Computed values

We ran r2SCAN (on a learned potential's structures, which DFT didn't relax again where its forces were small, with any size correction from that potential's own relaxations) on HgTiO3 in R3c (ion: O, by: vacancy, directions: 3) and found that its migration barrier for O by vacancies in all three directions is 0.38 eV.
When C15 LuCo2 is calculated with r²SCAN, the energy of formation is -0.20 eV per atom.
When a H interstitial (H_{i}) in calcium hafnium tin oxide Ca18HfSn11O42 in #1 is calculated with the study of a defect in HSE06 (on r2SCAN's structures), the interstitial hydrogen's donor level below the conduction-band bottom, by HSE06 is 0.32 eV, the defect's acceptor level by HSE06, above the valence-band top is 4.27 eV and the defect's deepest level by HSE06, from the nearer band edge is 0.32 eV.
When the calcium titanium tin oxide Ca4TiSn3O12 in #148 (ion: Cu, by: interstitial, directions: 1) is calculated with a search for hops corrected in HSE06 (with a learned potential, which alone relaxed some or all structures), the migration barrier for interstitial Cu along the easiest path, by HSE06 is 2.18 eV.
We ran r²SCAN on GdAl23GeSi5O48 in #6 (remark: the magnetic order is undecided) and found that its net moment is 0.09 μB per atom.
We ran r2SCAN+rVV10 on KTiW3Si8N16 in #187 and found that its density is 5.21 g/cm³, its energy above competing phases is 26 meV/atom, its cohesive energy is 6.25 eV/atom and its states at Fermi level is 0.14 per eV per atom.
We ran r²SCAN on Mo3Se4 in R-3 and found that its density is 6.44 g/cm³, its energy above competing phases is 38 meV/atom, its cohesive energy is 4.46 eV/atom and its states at Fermi level is 0.49 per eV per atom. As measured, it has a density of 6.8 g/cm³ (X-ray density from lattice parameters).
When K2Au3Si4O8 in #191 is calculated with r²SCAN, the bulk modulus is 41 GPa.
We ran r²SCAN on the titanium gallium germanide Ti2Ga5Ge in #129 and found that its calculated band gap is 0.00 eV.
When the (103) surface plane of SrB2C2 in #140 is calculated with r²SCAN (remark: may be polar), the surface energy is 1.40 J/m².
We ran HSE on Ni3TeO6 in #206 and found that its calculated least direct gap is 3.15 eV. Measurements on Ni3TeO6 (R3) find an optical gap of 2.6 eV (roughly, the onset of strong interband transitions, at 4.2 and 300 K, from optical transmittance, on a single crystal).
When the (110) surface plane of Sc-In-Ga compound Sc6InGa in #225 is calculated with r²SCAN, the surface energy is 1.35 J/m².
When the bismuth magnesium oxide Bi2Mg3O6 in #12 is calculated with r²SCAN, the energy of formation is -2.04 eV per atom.
We ran r2SCAN+U on the nickel manganese oxide Ni13MnO14 in #2 and found that its energy of formation is -1.28 eV per atom.
When the (211) surface plane of magnesium rhodium platinum arsenide Mg4Rh6PtAs6 in #229 is calculated with r²SCAN, the work function is 4.21 eV.
We ran r2SCAN+rVV10 on HfZr2Ge3Sb2Te in P4/nmm and found that its energy of formation is -0.71 eV per atom.